Computed values

We ran HSE06@PBE on the (010) surface plane of ordered GaP<sub>0.4</sub>As<sub>0.6</sub> (space group Cm) (3.9 Å thin film) and found that its calculated min. direct gap is 2.468 eV. Measurements on bulk GaP0.4As0.6 (alloy, F-43m) find a band gap of 1.91 eV (300 K). We ran PBE0@PBE on BiAgSCl<sub>2</sub> (space group Cmcm) and found that its calculated energy gap is 2.90 eV. When Nb<sub>2</sub>Ta<sub>3</sub>Si<sub>4</sub>C (space group Imm2) is calculated with optB88-vdW, the electronic density of states near the Fermi level (within about 0.4 eV) is 0.633 states/eV per atom. We ran PBE on a neutral Sb-site vacancy (V<sub>Sb</sub>) (next to 1 Al and 3 Ga) in ordered Ga<sub>0.5</sub>Al<sub>0.5</sub>Sb (space group R3m) (pure-element reservoirs, 28-atom supercell) (remark: doubtful) and found that its defect formation energy is 2.80 eV. When the (100) surface plane of Si<sub>2</sub>CN<sub>4</sub> (space group Aea2) (5.5 Å thin film) is calculated with optB88-vdW, the calculated energy gap is 3.53 eV. We ran PBEsol+D3(BJ) on ordered Mg<sub>0.2</sub>Zn<sub>0.8</sub>Se (space group Cm) and found that its harmonic mean of the directional hole effective masses is 0.272 mₑ. When the (11-20) surface plane of copper indium oxide (space group P3m1) (5.2 Å thin film) is calculated with PBE+D3(BJ), the CBM depth below vacuum is 4.57 eV. We ran PBEsol on the (100) surface plane of Si<sub>3</sub>GeSn<sub>2</sub> (space group Imm2) (H-terminated 8.2 Å slab) and found that its centre-to-centre vertical distance between the film's highest and lowest atoms other than hydrogen is 6.282 Å and its minimum pair distance r<sub>min</sub> (H atoms omitted) is 2.339 Å.